Computed values

formula	symmetry	system	functional	remark	result	lab value
TaMoRu2Co2	Imm2	-	PBEsol	doubtful	largest spin moment on one atom 0.302 μB	-
CdFe6O8	I4/m, #87	-	PBE+U	-	largest spin moment on one atom 4.170 μB	-
Mn12LaB6	R-3m, #166	-	PBE	-	largest spin moment on one atom 1.550 μB	-
Al8Cu3Ni2Co3	Pmm2, #25	-	LDA	doubtful: the smearing may have much effect on the result	largest spin moment on one atom 0.000 μB	-
SnVS4	P3m1, #156	-	PBE+D3(BJ)	-	largest spin moment on one atom 1.081 μB	-
CrWO4	Cmmm, #65	+0.5% uniaxial strain parallel to [001]	RPBE	-	largest spin moment on one atom 2.646 μB	-
VZrSe3Te	-	2D sheet	HSE06	-	largest spin moment on one atom 1.609 μB	-
Cr2Ba3TeO9	P6_3mc, #186	-	PBE+U	-	largest spin moment on one atom 2.870 μB	-
Cr2Mg3Si	Fd-3m, #227	-	PBE	-	largest spin moment on one atom 2.210 μB	-
Ni7Ru	Fm-3m	-	PBEsol	-	largest spin moment on one atom 0.781 μB; Poisson's ratio (Hill average) 0.302; longitudinal speed of sound in a polycrystal 6.220 km/s; transverse speed of sound in a polycrystal 3.311 km/s; elastic Debye temperature 498.0 K	-
Ba3Mn4Ge16	I4/mmm	-	PBE	-	largest spin moment on one atom 2.310 μB	-
Mn2SrAs2	P-3m1, #164	+1.6% (0001) biaxial strain, out-of-plane dimension fixed	PBE	-	largest spin moment on one atom 3.667 μB; energy relative to the unstrained cell 3.369 meV/atom; mean in-plane stress, positive in tension 1.829 GPa	unstrained Mn2SrAs2 (trigonal CaAl2Si2-type, P-3m1): ordered moment 3.6 μB (for Mn, neutron diffraction)
hausmannite (trimanganese tetraoxide)	-	+2% biaxial strain parallel to (100)	HSE06	not the ground state	largest spin moment on one atom 4.027 μB	unstrained Mn3O4 (hausmannite, I41/amd): ordered moment 4.34 μB (for Mn, 4.7 K, tetrahedral A site)
MnFeAgO4	Pnma, #62	-	PBE+U	-	largest spin moment on one atom 4.160 μB	-
CrLiTe2	P-3m1, #164	-	AM05	-	largest spin moment on one atom 3.301 μB	ordered moment 3.09 μB (for Cr, 1.8 K, neutron powder diffraction)
Ti2Cl3I3	Pm	+1.5% uniaxial strain along [010]	PBE+D3(BJ)	-	largest spin moment on one atom 0.036 μB; energy relative to the unstrained cell 0.672 meV/atom; uniaxial stress, positive in tension 0.761 GPa	-